Relaxed structures from a DFT study of Mn on Pb's site in Pb2ZrTiO6 (R3m)

They can include metastable forms and reference structures, such as a clean host or a free molecule. Learned potentials proposed many of the starting structures, and made any amorphous part.

A periodic cell (MnO36Pb11Ti6Zr6, charge +3), relaxed in r2SCAN with forces of up to 0.15 eV/Å left:
60
Lattice="5.7339 -6.621 -4.7477 -2.867 8.2762 -4.7477 5.7339 6.621 4.7477" pbc="T T T"
O 1.807 2.427 -7.784
O 4.269 2.375 -7.84
O 3.071 -0.053 -7.324
Ti 2.88 1.624 -6.24
O 4.462 0.993 -5.292
O 2.96 3.34 -5.317
O 7.147 5.7 -5.293
O 4.297 5.85 -5.256
O 5.749 -1.711 -5.223
O 4.691 -4.405 -5.132
O 1.435 5.964 -5.149
Pb 5.724 3.395 -4.827
Mn 5.884 -5.67 -4.454
Zr 2.814 4.951 -3.901
Zr 8.615 5.137 -3.947
Zr 5.64 -0.013 -3.838
O 0.171 1.761 -2.902
O 4.493 4.109 -2.87
O 3.163 -3.313 -2.829
O 7.221 -0.895 -2.837
O 5.943 1.763 -2.837
O 7.277 4.075 -2.81
O 3.08 6.68 -2.813
O 1.506 8.924 -2.817
Pb 2.625 1.754 -2.68
Pb 8.378 1.838 -2.725
O 4.418 9.077 -2.703
O 1.557 4.011 -2.606
O 4.218 -0.654 -2.538
Pb 5.524 6.567 -2.526
Pb 5.938 -3.168 -2.433
Pb -0.075 6.706 -2.445
Ti 2.945 -1.91 -1.756
Ti -0.021 3.386 -1.625
Ti 8.669 -1.577 -1.498
Ti 5.699 3.292 -1.54
Ti 2.849 8.297 -1.529
O 4.363 2.406 -0.565
O 5.875 4.949 -0.564
O 4.422 12.249 -0.599
O 8.479 -0.039 -0.509
O 1.443 2.099 -0.463
O 7.328 2.576 -0.529
Pb 8.327 4.971 -0.515
O 1.571 7.331 -0.495
O 4.369 7.386 -0.513
O 7.306 7.476 -0.459
O 2.985 9.817 -0.421
Pb 5.474 9.823 -0.287
Pb 5.862 -0.194 -0.188
Pb 2.74 5.219 -0.172
Zr 8.623 1.578 0.76
Zr 3.054 1.825 0.928
Zr 5.717 6.623 0.919
O 4.247 5.614 1.891
O 7.267 5.592 1.909
O 2.777 3.355 2.02
O 4.424 10.652 1.969
Pb 5.765 3.562 2.255
O 5.824 6.303 4.176

A periodic cell (MnO36Pb11Ti6Zr6, charge +1, atomic moments summing to 3.8 μB), relaxed in r2SCAN with forces of up to 0.13 eV/Å left:
60
Lattice="5.7339 -6.621 -4.7477 -2.867 8.2762 -4.7477 5.7339 6.621 4.7477" pbc="T T T"
O 4.162 2.383 -7.774
Ti 2.844 1.684 -6.275
O 4.341 0.826 -5.356
O 5.822 -1.631 -5.336
O 2.99 3.289 -5.335
O 7.065 5.698 -5.272
O 1.357 5.804 -5.275
O 4.26 5.821 -5.32
Pb 5.64 3.308 -4.833
Mn -1.773 7.63 -4.292
Zr 5.673 0.035 -3.893
Zr 8.54 4.883 -3.897
Zr 2.886 5.001 -3.922
O 8.65 6.751 -2.989
O 7.179 -0.918 -2.884
O 5.829 1.734 -2.858
O 4.379 4.028 -2.889
O 1.398 4.088 -2.882
O 4.233 8.98 -2.922
O 4.169 -0.891 -2.845
O 7.121 4.066 -2.779
O 2.856 6.679 -2.811
O 1.511 9.063 -2.82
O 7.126 8.992 -2.669
Pb 5.959 -3.212 -2.542
Pb 2.699 1.824 -2.496
Pb 5.711 6.787 -2.473
Pb 8.423 1.658 -2.436
Pb 0.247 6.483 -2.39
Ti 2.956 -1.707 -1.636
Ti 8.671 -1.637 -1.476
Ti -0.042 3.261 -1.486
Ti 5.706 3.34 -1.496
Ti 2.886 8.32 -1.541
O 8.493 0.01 -0.551
O 4.302 2.423 -0.57
O 1.485 2.601 -0.572
O 4.378 7.504 -0.575
O 2.994 9.96 -0.582
O 2.598 -0.028 -0.518
O 7.127 2.456 -0.52
O 10.033 2.545 -0.493
O 5.73 4.937 -0.527
O 7.276 7.322 -0.539
O 1.506 7.429 -0.529
O 4.17 12.622 -0.498
Pb 8.429 5.098 -0.181
Pb 5.896 0.081 -0.102
Pb 2.735 5.004 -0.086
Pb 5.696 9.948 -0.045
Zr 2.949 1.696 0.837
Zr 8.726 1.642 0.874
Zr 5.666 6.624 0.902
O 7.193 5.654 1.814
O 2.724 3.365 1.922
O 4.186 5.705 1.918
O 5.812 8.383 1.899
O 4.395 10.722 1.877
O 8.434 3.329 2.031
Pb 5.856 3.421 2.219

A periodic cell (MnO36Pb11Ti6Zr6, charge -1, atomic moments summing to 3.8 μB), relaxed in r2SCAN with forces of up to 0.15 eV/Å left:
60
Lattice="5.7339 -6.621 -4.7477 -2.867 8.2762 -4.7477 5.7339 6.621 4.7477" pbc="T T T"
Mn 2.604 2.068 -9.017
O 4.121 2.543 -7.607
Ti 2.862 1.671 -6.259
O 7.142 5.625 -5.405
O 1.47 5.688 -5.367
O 4.284 0.649 -5.342
O 4.363 5.628 -5.299
O 5.653 -1.816 -5.157
O 2.72 3.148 -5.048
Pb 0.19 3.42 -4.997
Pb 3.036 -1.515 -4.905
Pb 5.89 3.436 -4.923
Zr 5.797 0.041 -3.921
Zr 2.915 4.983 -3.924
Zr 8.657 5.029 -3.942
O 8.414 6.867 -3.112
O 5.707 1.793 -2.934
O 1.192 4.268 -2.857
O 6.931 4.282 -2.871
O 2.742 6.751 -2.913
O 7.182 -0.957 -2.768
O 4.273 -0.857 -2.82
O 1.436 9.123 -2.788
O 4.116 9.148 -2.829
O 4.193 4.025 -2.685
Pb 5.66 -3.019 -2.581
Pb 3.126 1.781 -2.59
Pb 8.905 1.772 -2.551
O 7.024 9.07 -2.626
Pb 0.193 6.636 -2.545
Pb 5.916 6.692 -2.544
Ti 2.793 -1.653 -1.534
Ti 8.617 -1.593 -1.498
Ti 0.087 3.298 -1.546
Ti 5.799 3.34 -1.521
Ti 2.937 8.277 -1.508
O 1.557 2.49 -0.681
O 4.445 2.297 -0.551
O 7.269 2.514 -0.645
O 7.202 7.178 -0.551
O 1.446 7.327 -0.6
O 4.28 7.412 -0.561
O 10.258 2.068 -0.459
O 4.429 12.247 -0.482
O 8.611 -0.167 -0.352
O 2.991 -0.137 -0.42
O 5.595 4.835 -0.384
O 2.738 9.823 -0.403
Pb 5.568 0.06 -0.107
Pb 3.005 4.98 -0.109
Zr 2.778 1.613 0.791
Zr 8.528 1.701 0.848
Zr 5.798 6.615 0.9
O 3.013 3.412 1.744
O 8.684 3.425 1.839
O 5.68 8.44 1.779
O 4.18 5.84 1.945
O 7.226 5.745 2.021
Pb 5.463 3.24 2.128
O 4.114 10.671 2.141

A periodic cell (MnO36Pb11Ti6Zr6, charge +5), relaxed in r2SCAN with forces of up to 0.19 eV/Å left:
60
Lattice="5.7339 -6.621 -4.7477 -2.867 8.2762 -4.7477 5.7339 6.621 4.7477" pbc="T T T"
O 4.274 2.335 -7.913
O 1.846 2.43 -7.843
O 3.049 -0.026 -7.328
Ti 2.901 1.59 -6.211
O 2.972 3.382 -5.404
O 4.453 1.004 -5.279
O 7.151 5.707 -5.293
O 5.749 -1.744 -5.201
O 1.586 0.881 -5.167
O 4.298 5.872 -5.242
O 4.73 -4.447 -5.117
O 1.44 5.987 -5.142
Pb 5.753 3.405 -4.828
Mn 5.886 -5.648 -4.436
Zr 2.815 4.942 -3.909
Zr 8.61 5.143 -3.938
Zr 5.645 -0.023 -3.831
O 0.157 1.759 -2.874
O 4.494 4.112 -2.877
O 3.212 -3.306 -2.827
O 7.207 -0.911 -2.817
O 5.949 1.759 -2.828
O 7.268 4.081 -2.809
O 3.081 6.677 -2.816
O 1.495 8.897 -2.82
Pb 2.655 1.68 -2.706
Pb 8.371 1.838 -2.733
O 4.423 9.086 -2.693
O 1.55 4.019 -2.61
O 4.192 -0.613 -2.531
Pb 5.495 6.543 -2.517
Pb 5.969 -3.136 -2.407
Pb -0.044 6.683 -2.445
Ti 2.955 -1.908 -1.749
Ti -0.01 3.403 -1.676
Ti 5.69 3.302 -1.553
Ti 8.675 -1.563 -1.485
Ti 2.838 8.285 -1.508
O 4.349 2.413 -0.574
O 5.869 4.965 -0.577
O 4.415 12.241 -0.61
O 8.492 -0.019 -0.509
O 1.434 2.029 -0.458
O 7.334 2.6 -0.519
Pb 8.327 4.958 -0.485
O 1.561 7.319 -0.49
O 4.363 7.394 -0.517
O 2.967 9.814 -0.422
Pb 5.457 9.832 -0.311
Pb 5.852 -0.199 -0.187
Pb 2.737 5.194 -0.18
Zr 8.585 1.6 0.758
Zr 3.086 1.826 0.929
Zr 5.702 6.628 0.92
O 4.234 5.602 1.884
O 7.252 5.593 1.918
O 2.75 3.33 2.044
O 4.424 10.672 1.965
Pb 5.767 3.58 2.274
O 5.798 6.325 4.177

A periodic cell (MnO36Pb11Ti6Zr6, charge +5, atomic moments summing to 1.9 μB), relaxed in r2SCAN with forces of up to 0.14 eV/Å left:
60
Lattice="5.7339 -6.621 -4.7477 -2.867 8.2762 -4.7477 5.7339 6.621 4.7477" pbc="T T T"
O 4.26 2.353 -7.896
O 1.838 2.42 -7.843
O 3.076 -0.045 -7.317
Ti 2.896 1.608 -6.218
O 4.462 1.009 -5.288
O 2.963 3.351 -5.343
O 7.151 5.72 -5.285
O 5.731 -1.723 -5.221
O 4.3 5.86 -5.242
O 4.723 -4.455 -5.125
O 1.435 5.981 -5.141
Pb 5.735 3.423 -4.833
Mn 5.893 -5.653 -4.446
Zr 2.808 4.939 -3.914
Zr 8.613 5.147 -3.947
Zr 5.648 -0.019 -3.834
O 0.172 1.765 -2.895
O 4.497 4.117 -2.875
O 3.202 -3.307 -2.835
O 7.212 -0.903 -2.823
O 5.952 1.772 -2.838
O 7.268 4.093 -2.808
O 3.094 6.677 -2.807
O 1.497 8.9 -2.807
Pb 2.65 1.706 -2.723
Pb 8.372 1.842 -2.735
O 4.429 9.084 -2.676
O 1.553 4.019 -2.597
O 4.206 -0.621 -2.52
Pb 5.469 6.547 -2.505
Pb 5.954 -3.157 -2.435
Pb -0.057 6.672 -2.429
Ti 2.953 -1.908 -1.755
Ti -0.012 3.403 -1.662
Ti 5.693 3.298 -1.554
Ti 8.667 -1.565 -1.485
Ti 2.833 8.283 -1.507
O 4.355 2.42 -0.573
O 5.868 4.978 -0.589
O 4.418 12.234 -0.613
O 8.487 -0.018 -0.509
O 1.431 2.05 -0.451
O 7.33 2.608 -0.523
Pb 8.324 4.975 -0.51
O 1.565 7.311 -0.488
O 4.364 7.391 -0.511
O 7.314 7.487 -0.444
O 2.965 9.806 -0.406
Pb 5.445 9.823 -0.302
Pb 5.844 -0.216 -0.21
Pb 2.741 5.192 -0.158
Zr 8.579 1.602 0.758
Zr 3.096 1.821 0.931
Zr 5.711 6.625 0.927
O 4.241 5.613 1.892
O 7.262 5.599 1.918
O 2.785 3.332 2.04
O 4.421 10.655 1.964
Pb 5.76 3.567 2.265
O 5.823 6.307 4.169

A periodic cell (MnO36Pb11Ti6Zr6, atomic moments summing to 2.9 μB), relaxed in r2SCAN with forces of up to 0.24 eV/Å left:
60
Lattice="5.7339 -6.621 -4.7477 -2.867 8.2762 -4.7477 5.7339 6.621 4.7477" pbc="T T T"
O 4.139 2.422 -7.758
Ti 2.856 1.691 -6.3
O 4.355 0.826 -5.369
O 5.8 -1.692 -5.253
O 2.983 3.289 -5.327
O 7.042 5.664 -5.28
O 4.247 5.823 -5.331
O 1.34 5.818 -5.235
Pb 5.66 3.313 -4.836
Mn -1.722 7.595 -4.248
Zr 5.673 0.027 -3.919
Zr 8.546 4.911 -3.9
Zr 2.9 4.997 -3.914
O 8.598 6.748 -2.978
O 7.177 -0.914 -2.876
O 5.824 1.728 -2.856
O 4.399 4.035 -2.893
O 1.427 4.052 -2.878
O 4.217 9.036 -2.934
O 4.172 -0.88 -2.839
O 7.139 4.03 -2.801
O 2.929 6.697 -2.819
O 1.474 9.011 -2.808
O 7.082 9.002 -2.625
Pb 5.962 -3.226 -2.545
Pb 2.657 1.789 -2.495
Pb 0.193 6.52 -2.48
Pb 5.731 6.792 -2.476
Pb 8.406 1.671 -2.448
Ti 2.95 -1.686 -1.616
Ti 8.664 -1.639 -1.482
Ti -0.05 3.28 -1.472
Ti 5.694 3.333 -1.495
Ti 2.886 8.306 -1.519
O 1.492 2.61 -0.575
O 4.415 7.53 -0.586
O 3.005 9.973 -0.587
O 2.605 -0.009 -0.546
O 8.477 -0.006 -0.539
O 4.303 2.438 -0.549
O 7.125 2.453 -0.527
O 10.015 2.531 -0.519
O 5.745 4.944 -0.546
O 7.293 7.326 -0.522
O 4.169 12.607 -0.525
O 1.568 7.469 -0.448
Pb 8.445 5.107 -0.179
Pb 5.906 0.077 -0.099
Pb 2.709 4.964 -0.097
Pb 5.696 9.937 -0.056
Zr 2.928 1.673 0.84
Zr 8.725 1.652 0.871
Zr 5.657 6.615 0.899
O 7.198 5.655 1.798
O 2.701 3.368 1.901
O 4.176 5.691 1.907
O 5.814 8.379 1.882
O 4.424 10.763 1.874
O 8.448 3.35 2.006
Pb 5.876 3.41 2.234

A periodic cell (MnO36Pb11Ti6Zr6, atomic moments summing to 4.7 μB), relaxed in r2SCAN with forces of up to 0.18 eV/Å left:
60
Lattice="5.7339 -6.621 -4.7477 -2.867 8.2762 -4.7477 5.7339 6.621 4.7477" pbc="T T T"
O 4.159 2.453 -7.687
Ti 2.887 1.675 -6.283
O 5.816 -1.641 -5.332
O 4.338 0.842 -5.329
O 2.922 3.297 -5.32
O 7.092 5.747 -5.256
O 1.359 5.798 -5.254
O 4.271 5.798 -5.324
Pb 0.018 3.344 -4.79
Pb 5.719 3.312 -4.803
Mn -2.127 7.831 -4.534
Zr 5.676 -0.003 -3.893
Zr 8.589 4.93 -3.883
Zr 2.91 4.984 -3.896
O 7.194 -0.909 -2.881
O 5.835 1.72 -2.859
O 4.401 4.028 -2.877
O 1.391 4.096 -2.877
O 8.624 6.71 -2.896
O 4.227 9.019 -2.915
O 4.158 -0.877 -2.846
O 7.136 4.025 -2.827
O 2.863 6.696 -2.837
O 1.499 9.02 -2.83
O 7.137 8.97 -2.724
Pb 5.969 -3.318 -2.507
Pb 2.701 1.728 -2.467
Pb 8.4 1.683 -2.459
Pb 5.799 6.799 -2.475
Pb 0.179 6.561 -2.419
Ti 2.947 -1.683 -1.575
Ti 8.667 -1.637 -1.485
Ti -0.039 3.276 -1.491
Ti 5.697 3.335 -1.492
Ti 2.892 8.305 -1.518
O 2.652 0.002 -0.564
O 1.475 2.579 -0.561
O 4.373 7.498 -0.581
O 2.941 9.944 -0.577
O 8.484 -0.003 -0.547
O 4.312 2.446 -0.548
O 7.142 2.457 -0.537
O 10.045 2.521 -0.51
O 5.776 4.941 -0.537
O 7.257 7.35 -0.525
O 1.503 7.433 -0.523
O 4.196 12.55 -0.541
Pb 5.889 0.047 -0.082
Pb 2.723 4.947 -0.077
Pb 8.433 5.094 -0.15
Zr 2.932 1.651 0.855
Zr 8.713 1.661 0.861
Zr 5.655 6.627 0.886
O 7.183 5.684 1.836
O 2.733 3.378 1.898
O 4.188 5.711 1.919
O 5.843 8.372 1.901
O 4.417 10.7 1.87
O 8.457 3.362 1.977
Pb 5.9 3.392 2.257

A periodic cell (MnO36Pb11Ti6Zr6, charge +2, atomic moments summing to 1 μB), relaxed in r2SCAN with forces of up to 0.15 eV/Å left:
60
Lattice="5.7339 -6.621 -4.7477 -2.867 8.2762 -4.7477 5.7339 6.621 4.7477" pbc="T T T"
O 4.166 2.363 -7.78
Ti 2.833 1.711 -6.258
O 4.332 0.795 -5.391
O 5.838 -1.637 -5.338
O 2.976 3.273 -5.304
O 7.06 5.699 -5.256
O 4.252 5.836 -5.321
O 1.325 5.795 -5.249
Pb 5.647 3.319 -4.834
Mn -1.717 7.593 -4.245
Zr 5.659 0.04 -3.906
Zr 8.541 4.844 -3.926
Zr 2.887 5.027 -3.946
O 8.713 6.782 -3.04
O 7.175 -0.917 -2.892
O 5.821 1.737 -2.868
O 4.358 4.018 -2.879
O 1.418 4.06 -2.887
O 4.235 8.951 -2.923
O 4.183 -0.923 -2.835
O 7.123 4.076 -2.769
O 2.828 6.669 -2.789
O 1.502 9.064 -2.821
O 7.122 8.956 -2.671
Pb 5.975 -3.135 -2.584
Pb 2.736 1.943 -2.523
Pb 5.677 6.786 -2.461
Pb 8.416 1.651 -2.445
Pb 0.273 6.47 -2.395
Ti 2.947 -1.766 -1.681
Ti 2.885 8.321 -1.557
Ti 8.682 -1.629 -1.473
Ti -0.039 3.253 -1.476
Ti 5.711 3.345 -1.491
O 8.493 0.017 -0.561
O 4.304 2.404 -0.568
O 1.486 2.585 -0.564
O 4.363 7.476 -0.572
O 2.99 9.951 -0.577
O 7.118 2.44 -0.516
O 10.029 2.562 -0.483
O 5.737 4.922 -0.505
O 7.276 7.307 -0.544
O 1.499 7.43 -0.53
O 4.15 12.633 -0.494
O 2.555 -0.091 -0.418
Pb 8.424 5.097 -0.212
Pb 5.891 0.123 -0.129
Pb 2.758 5.066 -0.107
Pb 5.714 9.96 -0.048
Zr 8.736 1.615 0.862
Zr 2.941 1.735 0.854
Zr 5.687 6.641 0.917
O 7.203 5.644 1.836
O 2.731 3.374 1.948
O 4.198 5.698 1.919
O 5.787 8.4 1.894
O 4.405 10.773 1.885
O 8.43 3.294 2.046
Pb 5.823 3.453 2.188

A periodic cell (MnO36Pb11Ti6Zr6, charge +4, atomic moments summing to 1 μB), relaxed in r2SCAN with forces of up to 0.14 eV/Å left:
60
Lattice="5.7339 -6.621 -4.7477 -2.867 8.2762 -4.7477 5.7339 6.621 4.7477" pbc="T T T"
O 4.256 2.367 -7.888
O 1.829 2.423 -7.833
O 3.075 -0.042 -7.326
Ti 2.896 1.605 -6.213
O 4.463 0.997 -5.293
O 2.957 3.331 -5.325
O 7.149 5.714 -5.285
O 4.295 5.853 -5.252
O 5.746 -1.727 -5.223
O 4.713 -4.451 -5.121
O 1.438 5.967 -5.149
Pb 5.736 3.402 -4.836
Mn 5.883 -5.644 -4.435
Zr 2.821 4.951 -3.908
Zr 8.609 5.139 -3.945
Zr 5.651 -0.014 -3.837
O 0.18 1.761 -2.889
O 4.494 4.112 -2.875
O 3.172 -3.315 -2.827
O 7.217 -0.898 -2.826
O 5.942 1.766 -2.842
O 7.276 4.083 -2.797
O 3.074 6.677 -2.81
O 1.492 8.916 -2.803
Pb 2.656 1.726 -2.732
Pb 8.366 1.832 -2.744
O 4.406 9.08 -2.69
O 1.559 4.011 -2.6
O 4.216 -0.649 -2.541
Pb 5.513 6.558 -2.53
Pb 5.946 -3.139 -2.433
Pb -0.048 6.673 -2.447
Ti 2.945 -1.907 -1.754
Ti -0.005 3.4 -1.661
Ti 8.67 -1.567 -1.491
Ti 5.694 3.305 -1.549
Ti 2.847 8.29 -1.515
O 4.344 2.416 -0.578
O 5.867 4.952 -0.56
O 4.418 12.258 -0.596
O 8.484 -0.034 -0.497
O 7.316 2.581 -0.522
Pb 8.322 4.97 -0.513
O 1.568 7.322 -0.488
O 4.365 7.391 -0.507
O 1.42 2.059 -0.443
O 7.323 7.472 -0.437
O 2.975 9.814 -0.41
Pb 5.466 9.83 -0.299
Pb 5.842 -0.205 -0.204
Pb 2.758 5.214 -0.172
Zr 8.562 1.593 0.762
Zr 3.095 1.83 0.927
Zr 5.71 6.624 0.921
O 4.244 5.623 1.9
O 7.263 5.603 1.923
O 2.784 3.349 2.023
O 4.433 10.661 1.963
Pb 5.762 3.574 2.262
O 5.818 6.315 4.18

A periodic cell (MnO36Pb11Ti6Zr6, charge +3), relaxed in r2SCAN with forces of up to 0.23 eV/Å left:
60
Lattice="5.7339 -6.621 -4.7477 -2.867 8.2762 -4.7477 5.7339 6.621 4.7477" pbc="T T T"
O 4.166 2.489 -7.464
Ti 2.908 1.638 -6.176
O 4.247 0.733 -5.261
O 4.276 5.814 -5.274
O 5.93 -1.677 -5.199
O 2.764 3.332 -5.238
O 1.387 5.824 -5.219
O 7.146 5.776 -5.246
Pb 6.05 3.19 -4.971
Pb 2.888 -1.463 -4.823
Pb 0.333 3.336 -4.809
Pb 2.971 8.172 -4.773
Zr 5.677 0.074 -3.819
Zr 3.065 4.843 -3.734
O 3.159 1.785 -2.911
O 5.968 1.862 -2.895
O 8.516 6.755 -2.863
O 1.522 9.152 -2.93
O 4.332 -1.008 -2.802
O 7.324 -0.728 -2.834
O 1.351 4.268 -2.827
O 7.208 4.253 -2.75
O 2.827 6.724 -2.833
O 4.237 9.054 -2.788
O 7.145 9.052 -2.796
O 1.634 -0.507 -2.721
O 0.362 1.697 -2.701
Pb 5.938 6.869 -2.595
Pb 8.481 1.452 -2.482
O 4.428 4.135 -2.48
Pb 0.317 6.515 -2.524
Pb 5.744 -3.229 -2.372
Mn 2.046 1.191 -2.039
Ti 6.011 3.49 -1.665
Ti 2.942 -1.681 -1.502
Ti 8.64 -1.695 -1.481
Ti -0.047 3.378 -1.475
Ti 2.961 8.287 -1.502
O 2.84 0.184 -0.667
O 1.612 2.407 -0.683
O 7.138 7.418 -0.574
O 1.399 7.528 -0.583
O 7.087 2.364 -0.515
O 2.757 9.949 -0.509
O 4.298 12.507 -0.543
O 8.645 -0.035 -0.45
O 10.142 2.51 -0.429
O 4.257 7.472 -0.433
O 5.908 4.82 -0.256
Pb 2.715 5.01 -0.073
Pb 11.202 -0.048 -0.049
Zr 5.669 6.569 0.809
Zr 8.574 1.77 0.868
Zr 3.053 11.635 0.855
Zr 2.72 1.587 0.985
O 2.853 3.442 1.827
O 8.427 3.504 1.923
O 4.299 5.788 2.041
O 4.437 10.693 1.993
Pb 5.745 3.3 2.267

A periodic cell (MnO36Pb11Ti6Zr6, charge +3, atomic moments summing to 2 μB), relaxed in r2SCAN with forces of up to 0.29 eV/Å left:
60
Lattice="5.7339 -6.621 -4.7477 -2.867 8.2762 -4.7477 5.7339 6.621 4.7477" pbc="T T T"
O 4.235 2.341 -7.606
Ti 2.994 1.649 -6.424
O 5.864 -1.641 -5.336
O 4.347 0.866 -5.269
O 4.217 5.806 -5.292
O 7.049 5.691 -5.166
O 2.794 3.144 -5.054
O 1.239 5.676 -5.077
O 1.531 0.933 -4.971
Pb 5.812 3.411 -4.888
Zr 5.612 0.064 -3.886
Zr 2.957 5.025 -3.91
Mn 1.615 2.315 -3.835
Zr 8.591 5.059 -3.842
O 7.186 -0.996 -2.912
O 7.275 3.865 -2.89
O -1.173 4.097 -2.945
O 4.559 4.185 -2.871
O 4.237 8.856 -2.939
O 4.282 -1.078 -2.78
O 0.244 1.597 -2.776
O 1.586 3.769 -2.781
O 7.217 8.904 -2.764
O 1.474 9.015 -2.778
O 5.841 1.64 -2.652
O 2.748 6.59 -2.695
Pb 5.939 -3.12 -2.649
Pb 8.387 1.719 -2.568
Pb 5.722 6.685 -2.559
Pb 0.169 6.848 -2.59
O 8.474 6.524 -2.488
O 5.564 11.365 -2.511
Ti 2.888 -1.485 -1.586
Ti 5.677 3.293 -1.561
Ti 8.648 -1.676 -1.521
Ti -0.037 3.361 -1.463
Ti 2.913 8.254 -1.519
O 8.477 -0.045 -0.574
O 5.998 5.02 -0.632
O 4.336 7.356 -0.557
O 3.19 9.954 -0.614
O 2.78 -0.019 -0.5
O 10.055 2.502 -0.519
O 4.258 12.463 -0.466
Pb 0.283 0.28 -0.379
O 7.226 2.53 -0.45
O 4.431 2.621 -0.374
O 1.524 7.519 -0.402
Pb 5.485 10.511 -0.424
O 1.303 2.486 -0.343
Pb 8.393 4.907 -0.294
Pb 5.885 0.124 -0.199
Pb 2.64 5.083 -0.171
Zr 8.675 1.569 0.835
Zr 2.976 1.749 0.768
Zr 5.631 6.489 0.831
O 7.214 5.526 1.884
O 2.753 3.307 2.029
O 4.236 5.626 1.963
Pb 5.839 3.316 2.183

A periodic cell (MnO36Pb11Ti6Zr6, charge +1, atomic moments summing to 3.8 μB), relaxed in r2SCAN:
60
Lattice="5.7339 -6.621 -4.7477 -2.867 8.2762 -4.7477 5.7339 6.621 4.7477" pbc="T T T"
O 4.325 2.336 -7.619
Ti 2.821 1.626 -6.242
O 4.3 0.799 -5.361
O 2.96 3.321 -5.323
O 1.472 5.836 -5.308
O 4.364 5.753 -5.303
O 7.191 5.78 -5.339
O 5.545 -1.689 -5.236
Pb 2.976 -1.577 -4.878
Pb 5.506 3.406 -4.879
Pb 3.037 8.143 -4.703
Zr 5.86 -0.036 -4.018
Zr 8.518 4.987 -3.892
Zr 2.775 4.878 -3.846
O 3.047 -3.162 -2.865
O 7.248 -0.913 -2.86
O 4.159 -0.633 -2.857
O 4.426 4.186 -2.896
O 2.994 6.689 -2.89
O 1.574 9.038 -2.904
O 7.331 9.131 -2.879
O 5.49 1.684 -2.847
O 7.089 3.99 -2.832
O 1.281 4.121 -2.773
O 8.62 6.705 -2.846
O 4.307 9.001 -2.823
Pb -0.19 6.728 -2.577
Pb 5.685 -3.332 -2.452
Pb 8.766 1.79 -2.504
Pb 5.516 6.64 -2.496
Mn 3.978 1.007 -1.937
Ti 2.807 -1.74 -1.531
Ti 8.575 -1.611 -1.522
Ti 0.074 3.286 -1.483
Ti 5.793 3.371 -1.534
Ti 2.847 8.339 -1.514
O 2.913 0.071 -0.682
O 4.213 2.417 -0.709
O 9.964 2.456 -0.596
O 1.453 7.435 -0.581
O 2.937 9.921 -0.552
O 8.603 -0.035 -0.494
O 7.096 2.487 -0.502
O 5.619 4.918 -0.51
O 4.285 7.415 -0.541
O 7.188 7.439 -0.526
O 4.381 12.404 -0.468
O 1.271 2.49 -0.364
Pb 3.036 5.038 -0.088
Pb 5.568 9.932 -0.021
Zr 2.855 1.677 0.833
Zr 8.604 1.698 0.851
Zr 5.821 6.655 0.905
O 3.014 3.387 1.862
O 7.191 5.61 1.921
O 4.246 5.743 1.882
O 5.626 8.375 1.925
O 4.281 10.665 1.873
Pb 5.566 3.424 2.216
Pb 5.698 6.719 4.685

A periodic cell (MnO36Pb11Ti6Zr6, charge -1, atomic moments summing to 3.8 μB), relaxed in r2SCAN with forces of up to 0.17 eV/Å left:
60
Lattice="5.7339 -6.621 -4.7477 -2.867 8.2762 -4.7477 5.7339 6.621 4.7477" pbc="T T T"
O 4.368 2.305 -7.592
Ti 2.85 1.638 -6.25
O 3.027 3.339 -5.372
O 5.731 -1.576 -5.33
O 4.319 0.855 -5.267
O 7.14 5.789 -5.251
O 4.271 5.887 -5.32
O 1.303 5.77 -5.177
Pb 5.646 3.235 -4.849
Zr 5.695 -0.013 -3.878
Zr 2.858 4.924 -3.923
Zr 8.56 4.979 -3.89
O 4.537 4.183 -2.972
O 4.241 -1.003 -2.859
O 7.263 -0.869 -2.889
O 5.79 1.764 -2.896
O 4.318 8.919 -2.85
O 1.6 9.018 -2.914
O 7.358 9.09 -2.882
O 1.583 3.883 -2.76
O 2.963 6.637 -2.83
O 8.692 6.675 -2.802
O 7.244 3.998 -2.745
Pb 5.962 -3.317 -2.583
O 0.211 1.61 -2.648
Pb 8.422 1.767 -2.46
Pb 5.564 6.564 -2.48
Pb -0.096 6.681 -2.468
Mn 2.281 2.028 -2.016
Ti 2.911 -1.563 -1.556
Ti 8.643 -1.642 -1.503
Ti -0.028 3.343 -1.539
Ti 5.628 3.281 -1.531
Ti 2.861 8.298 -1.515
O 2.728 0.099 -0.706
O 4.067 2.551 -0.739
O 8.581 0.001 -0.567
O 9.837 2.593 -0.593
O 5.694 4.926 -0.575
O 1.451 7.48 -0.558
O 2.975 9.911 -0.568
O 4.289 12.404 -0.585
O 6.994 2.382 -0.487
O 4.285 7.385 -0.509
O 7.206 7.452 -0.534
Pb 5.607 10.226 -0.27
O 1.231 2.451 -0.226
Pb 5.91 -0.042 -0.053
Pb 0.134 0.067 -0.064
Pb 8.586 4.897 -0.109
Pb 2.907 5.109 -0.062
Zr 8.657 1.638 0.864
Zr 2.938 1.663 0.871
Zr 5.782 6.691 0.862
O 7.206 5.584 1.825
O 4.483 10.731 1.754
O 4.278 5.66 1.884
O 8.522 3.317 1.956
O 2.808 3.355 1.96
Pb 5.864 3.512 2.215
